Computed values

PtGe$_{2}$O$_{6}$ [P4$_{2}$/mnm, tetragonal] by HSE06 => calculated band gap 3.4 eV
orthorhombic perovskite TaNaO$_{3}$ [Pnma, orthorhombic] by HSE06 => calculated band gap 4.2 eV [lab value: band gap 4.0 eV (perovskite, powder, diffuse reflectance)]
In$_{3}$IrB$_{4}$O$_{12}$ [P$\bar{1}$, triclinic] by r2SCAN => calculated band gap 2.2 eV
K3MoO5 [R-3m] by r2SCAN => calculated band gap 1.5 eV
OsSbS [P2$_{1}$/c, monoclinic] by DD-RSH-CAM with spin-orbit coupling => calculated band gap 1.6 eV [lab value: band gap 1.2 eV (powder, 300 K, handbook value)]
Mg10In2O13 [P-1] by HSE06 => calculated band gap 5.0 eV
SrFeO4 [I41/amd] by HSE06 => calculated band gap 3.1 eV
ordered In$_{0.2}$Ga$_{0.8}$Sb [R3m, rhombohedral] by HSE06 => calculated band gap 0.4 eV
Zr$_{31}$BiO$_{64}$ [I$\bar{4}$m2, tetragonal] by HSE06 => calculated band gap 1.9 eV
Nb5Tl2Te2 [I4/mmm] by PBEsol => calculated band gap 0.0 eV
MnLi$_{31}$O$_{8}$SCl$_{15}$ [P4mm, tetragonal] by HSE06 => calculated band gap 4.5 eV
HfPt$_{3}$Ag$_{2}$Se$_{6}$ [P$\bar{3}$m1, trigonal] by HSE06 => calculated band gap 0.2 eV
GdBi4CrGe6Te15 [P3] by HSE06 => calculated band gap 0.8 eV
ZnSiSb2 [I-42d] by HSE06 => calculated band gap 1.2 eV
MgK$_{2}$SiS$_{4}$ [P4$_{2}$/mcm, tetragonal] by HSE06 => calculated band gap 3.3 eV
Cu4Al20TeS31 [P1] by HSE06 => calculated band gap 2.7 eV
YLuCs$_{2}$Si$_{2}$S$_{8}$ [P2$_{1}$, monoclinic] by HSE06 => calculated band gap 4.0 eV
ordered Sn$_{1.5}$Si$_{0.5}$O$_{6}$P [P1, triclinic] by HSE06 => calculated band gap 4.8 eV
MgHfO3 [R3c] by HSE06 => calculated band gap 6.9 eV
Zn$_{7}$BiO$_{3}$F$_{13}$ [P$\bar{1}$, triclinic] by DD-r²SCANH with spin-orbit coupling => calculated band gap 3.9 eV
delafossite CuAlO2 [R-3m] by an optimally tuned hybrid with spin-orbit coupling => calculated band gap 4.0 eV
Mo$_{3}$GaTe$_{3}$ [P$\bar{3}$, trigonal] by HSE06 => calculated band gap 0.2 eV
Sr$_{4}$As$_{2}$O [I4/mmm, tetragonal] by G0W0 with spin-orbit coupling => calculated band gap 2.3 eV
SrCu2TiS4 [P2221] by HSE06 => calculated band gap 2.1 eV
Mg$_{3}$SiTe [R$\bar{3}$m, rhombohedral] by an optimally tuned hybrid with spin-orbit coupling => calculated band gap 1.2 eV
HgCdO2 [R-3m] by HSE06 => calculated band gap 2.0 eV
double perovskite WMgBa$_{2}$O$_{6}$ [Fm$\bar{3}$m, cubic] by DD-r²SCANH with spin-orbit coupling => calculated band gap 5.2 eV
TaLaSrO$_{4}$F$_{2}$ [P$\bar{1}$, triclinic] by HSE06 => calculated band gap 5.9 eV
W$_{2}$Cs$_{2}$O$_{7}$ [P2$_{1}$/c, monoclinic] by r2SCAN => calculated band gap 3.1 eV
Cd$_{2}$Ca$_{3}$As$_{2}$S$_{2}$ [R$\bar{3}$m, rhombohedral] by DD-RSH-CAM with spin-orbit coupling => calculated band gap 2.0 eV
rocksalt BaTe [Fm$\bar{3}$m, cubic] by QSGW => calculated band gap 3.5 eV
hübnerite (manganese tungstate) by HSE06 => calculated band gap 3.5 eV